formula	symmetry	method	result	lab value
SrPd$_2$Zn$_3$	Cmcm	r²SCAN	V$_{zz}$(Sr) -4.78 ×10²¹ V/m²; quadrupole asymmetry parameter for strontium 0.38; magnitude of C$_Q$(Sr) 35.3 MHz; highest nuclear quadrupole resonance frequency of strontium 5.81 MHz; V$_{zz}$(Pd) -9.06 ×10²¹ V/m²; quadrupole asymmetry parameter for palladium 0.19	-
TlRhBr$_6$	C2/m	r²SCAN+rVV10	thallium 6s occupation number per atom 1.3; occupied Tl 6s band center relative to the valence band maximum -5.79 eV; thallium 6p occupation number per atom 1.3; rhodium 4d occupation number per atom 7.8; occupied Rh 4d band center relative to the valence band maximum -2.14 eV; bromine 4p occupation number per atom 5.2	-
Mg$_5$ZnGa$_4$	P4/mmm	r²SCAN	average QTAIM atomic volume of Mg 6.6 Å³; average QTAIM atomic volume of Zn 28.4 Å³; average QTAIM atomic volume of Ga 30.6 Å³	-
PaReAl$_2$	P2$_1$/m	r²SCAN	ε′(633 nm) 7.4; optical dielectric constant (imaginary part, 633 nm) 29	-
In$_8$Sn$_3$	C2/m	r²SCAN	hyperbolic spectral bandwidth Δ(ħω) 0.00 eV; avg. Im ε$_{inter}$ for λ from 800 to 2500 nm 52	-
Cs3Pb2Br3Cl4	Immm	r²SCAN+rVV10	distance between the nearest lead and chlorine atoms 2.79 Å; distance between the nearest lead and bromine atoms 2.94 Å; distance between the nearest cesium and chlorine atoms 3.36 Å; distance between the nearest cesium and bromine atoms 3.75 Å	-
Pt2NiGa	P4/mmm	r²SCAN	distance between the nearest platinum and gallium atoms 2.66 Å; distance between the nearest platinum and nickel atoms 2.66 Å	-
In6GaSn5	Immm	r²SCAN	bare plasma frequency ω$_{pl}$ 5.93 eV; root-mean-square Fermi velocity 9.28 ×10⁵ m/s; resistivity–mean free path product (ρλ) 13.8 ×10⁻¹⁶ Ω m²; minimum unscreened plasma frequency 5.46 eV; maximum Drude plasma frequency 6.66 eV; resistivity scaling figure of merit ρλ for the best axis 11.1 ×10⁻¹⁶ Ω m²	-
TlIn4Cl5	I4/m	r²SCAN+rVV10	mean atomic volume 31.7 Å³ per atom	-
Sc$_6$PdBi$_2$	P$\bar{6}$2m	r²SCAN	density of electronic states at ε$_F$ 0.70 per eV per atom	-
2H-AgGaO2	P63/mmc	GW (G₀W₀@r²SCAN)	calculated band gap 2.21 eV	AgGaO2 (3-layer polytype, R-3m): band gap = 2.5 eV (powder, diffuse reflectance)
Ti3TaC2N2	R-3m	r²SCAN	bare plasma frequency ω$_{pl}$ 6.39 eV; root-mean-square Fermi velocity 6.65 ×10⁵ m/s; resistivity–mean free path product (ρλ) 8.44 ×10⁻¹⁶ Ω m²; minimum unscreened plasma frequency 6.37 eV; maximum Drude plasma frequency 6.40 eV; resistivity scaling figure of merit ρλ for the best axis 8.42 ×10⁻¹⁶ Ω m²	-
LaMnCoP$_2$	I$\bar{4}$m2	r²SCAN	average spin moment per Mn atom including induced moments 3.03 μB; average spin moment per Co atom including induced moments 1.23 μB	-
RbIrTeO$_6$	P312	r²SCAN	basal-plane hole effective mass 1.4 m0	-
Li2SrGeSe4	I-42m	r²SCAN+SOC	spin splitting ΔE$_{VB}$ 0.00 meV; valence-band spin-splitting coefficient α 0.10 eV Å; conduction band spin-splitting energy 0.00 meV	-
FePd$_4$	I4/m	r²SCAN	mean atomic volume 14.5 Å³ per atom	-